crystal  symmetry  case  functional  remark  result  lab value
half-Heusler ZrCoSb  -  -  B3LYP  -  K0 136 GPa  bulk modulus 135 GPa
samarium phosphate  P21/c  crystal structure from r2SCAN with D4 dispersion  r2SCAN  of the electrons alone, at long wavelengths  optical index n 1.82; refractive index anisotropy (Δn) 0.0661  -
2-manganese tetraphosphide  -  -  r2SCAN+D3  -  total magnetic moment per atom 0.00 μB/atom  -
ilmenite iron(II) titanate  -  -  vdW-DF3-opt2, under hydrostatic pressure  -  K0 194 GPa  bulk modulus 177 GPa (ilmenite, single crystal, isothermal, K' assumed 4, diamond anvil cell XRD)
CsAg5Te3  P42/mnm  -  PBE+D3  -  E_form -0.25 eV atom⁻¹  -
CeNiC2  Amm2  -  AM05  -  elastic modulus C33 262 GPa; elastic modulus C44 118 GPa; elastic modulus C66 70.3 GPa  -
sulvanite Cu3VS4  -  -  vdW-DF3-opt2  -  atomic volume 19.2 Å³/atom  volume 19.59 Å³/atom (diffraction)
paraguanajuatite (bismuth selenide)  -  -  vdW-DF-cx  -  E_form -0.38 eV atom⁻¹  formation enthalpy -140 kJ/mol (tetradymite type, 273 K)
cobalt diphosphide  P21/c  -  B3LYP  -  atomic volume 13.4 Å³/atom  -
δ-MoN  P63mc  -  optB86b-vdW  -  Mo spin magnetic moment ms 0.00 Bohr magnetons  -
YFe3  R-3m  -  r2SCAN  -  atomic volume 15.8 Å³/atom  -
osmium sesquisilicide  Pbcn  -  B3LYP  -  E_form -0.39 eV atom⁻¹  formation enthalpy -49.5 kcal/mol, or -0.429 eV/atom (298 K)
ferberite (iron tungstate)  P2/c  -  PBEsol  -  E_form -1.81 eV atom⁻¹  formation enthalpy -1188 kJ/mol, or -2.052 eV/atom (monoclinic)
ICl  P21/c  -  HSE06+D3  -  calculated band gap Eg 2.84 eV  -
SnNb2O6  C2/c  -  optB88-vdW  -  atomic volume 13.2 Å³/atom  volume 12.87 Å³/atom (diffraction)
PdSn2  I41/acd  -  rev-vdW-DF2  -  atomic volume 22.1 Å³/atom  volume 21.37 Å³/atom (diffraction)
TlCr5Se8  C2/m  -  r2SCAN0  -  total magnetic moment per atom 1.07 μB/atom  -
YIG  Ia-3d  -  RPBE  -  elastic modulus C33 213 GPa; elastic modulus C44 64.0 GPa; elastic modulus C66 64.0 GPa  C44 76.6 GPa (298 K, ultrasonic velocities)
La5Ge3  P63/mcm  -  r2SCAN  -  cohesive energy per atom 4.72 eV atom⁻¹  -
cobalt triantimonide  Im-3  at the r²SCAN equilibrium geometry  HSE06 with spin-orbit coupling  -  calculated band gap Eg 0.62 eV  band gap 0.04 eV (skutterudite, p-type, low-temperature quantum oscillations, Shubnikov-de Haas)
rutile nickel fluoride  -  -  r2SCAN+D3  -  atomic volume 10.9 Å³/atom  volume 11.11 Å³/atom (diffraction)
1T-TiSe2  P-3m1  -  PBEsol  -  atomic volume 20.8 Å³/atom  volume 21.60 Å³/atom (diffraction)
melilite-type Sr2CdGe2OS6  -  -  rev-vdW-DF2  -  atomic volume 24.1 Å³/atom  -
cubic perovskite thallium manganese chloride  -  -  optB86b-vdW  in its own antiferromagnetic order  total magnetic moment per atom 0.00 μB/atom  -